SevenNet-0 (machine-learned potential) predicts that NaBeBi (P4/nmm) has a volume of 24 Å³/atom. HSE gives D019 Ti<sub>3</sub>In (ε<sub>biax</sub> = +1% in the (0001) plane) a density of states within about 0.2 eV of the Fermi level of 0.444 states/eV per atom. rev-vdW-DF2 predicts that BN (boron nitride) (P-6m2) has a volume of 9 Å³/atom. In the lab, BN (F-43m) shows a volume of 5.91 Å³/atom (diffraction). r2SCAN+rVV10 predicts that TaPt<sub>2</sub>S<sub>3</sub>Se<sub>3</sub> (Cm) has an energy of formation of -0.6 eV/atom. r²SCAN gives Sr<sub>3</sub>Ru<sub>2</sub>O<sub>7</sub> (bilayer strontium ruthenate) (I4/mmm) (biaxially strained by +2% in the (110) plane, cell otherwise fixed) a mean distance to the nearest neighbour of 2.152 Å, a shortest distance from Sr to its first shell of neighbours of 2.538 Å and a longest distance from Sr to its first shell of neighbours of 2.850 Å. r²SCAN gives SnZn3 (Pm-3m) a lowest optical phonon at the zone centre (negative if imaginary) of 17.53 cm⁻¹. r2SCAN+SOC gives Rh<sub>4</sub>Zn<sub>3</sub>Bi (I4/mmm) a volume of 15 Å³/atom. LDA predicts that monoclinic C12H8AuN5O3 (C2, no. 5) has a mean electron mass of 3.29 m_e. HSE predicts that Cu2CdSnTe4 (Aem2) (remark: doubtful: it includes the strain energy of another functional's geometry) has an energy relative to the I-42m order of 74.05 meV/atom. r2SCAN-L predicts that NbMo<sub>7</sub> (P4/mmm) ([100]–[001] shear strain: +1.2%) has a density of states within about 0.2 eV of the Fermi level of 0.547 states/eV per atom. r²SCAN predicts that C<sub>3</sub>Ge<sub>12</sub>Si (R3m) has a density of 5.274 g/cm³, a mean distance to the nearest neighbour of 2.199 Å, a lattice constant a of 3.725 Å, a lattice constant c of 73.56 Å and a mean distance from the C site to its 4 nearest neighbours of 2.165 Å. r²SCAN gives VMoP2 (P3m1) a density of 6.254 g/cm³, a mean distance to the nearest neighbour of 2.405 Å, a lattice constant a of 3.182 Å and a lattice constant c of 25.29 Å. r²SCAN gives TaRu<sub>2</sub>In (Fm-3m) ([110]–[001] shear strain: +6.75%) a calculated band gap of 0.0 eV. HSE06+D3(BJ) predicts that C<sub>8</sub>H<sub>7</sub>BrO<sub>2</sub> (P-1) (2 GPa) has a calculated smallest direct gap of 3.250 eV. LAK predicts that δ-uranium trioxide (remark: doubtful: it includes the strain energy of another functional's geometry) has an energy relative to the P212121 structure of -47.61 meV/atom. Stillinger-Weber (force field) predicts that ordered Cd<sub>0.2</sub>Hg<sub>0.8</sub>Se (I-4) (ε<sub>biax</sub> = -1.5% in the (001) plane) has a volume of 28 Å³/atom. HSE predicts that ScAgCr2O8 (I-4m2) has a mean electron mass of 1.25 m_e. PET-OMAD-S (machine-learned potential) predicts that MoW7 (P4/mmm) has a volume of 16 Å³/atom. HSE06+D3(BJ) predicts that C<sub>4</sub>N<sub>5</sub>S<sub>3</sub> (P-1) (-2% axial strain in the [010] direction) has a volume of 13 Å³/atom. Experimentally, unstrained C4N5S3 (P-1) has a volume of 14.26 Å³/atom (293 K, diffraction). RPA@r2SCAN gives TiFePb2O6 (Fm-3m) an energy of formation of -1.8 eV/atom. GGA-PBEsol predicts that Ru<sub>2</sub>Co<sub>2</sub>Ni<sub>5</sub> (C2/m) has a volume of 11 Å³/atom. LDA gives Ru<sub>4</sub>NiAl<sub>5</sub> (C2/m) (+3% axial strain in the [010] direction) a calculated band gap of 0.0 eV. r2SCAN+rVV10 gives PdSnSe<sub>4</sub> (C2/m) (relaxed from P-1) a volume of 23 Å³/atom. r2SCAN+D3(BJ) predicts that Xe (xenon) (P6<sub>3</sub>/mmc) has a mean electron mass of 0.40 m_e.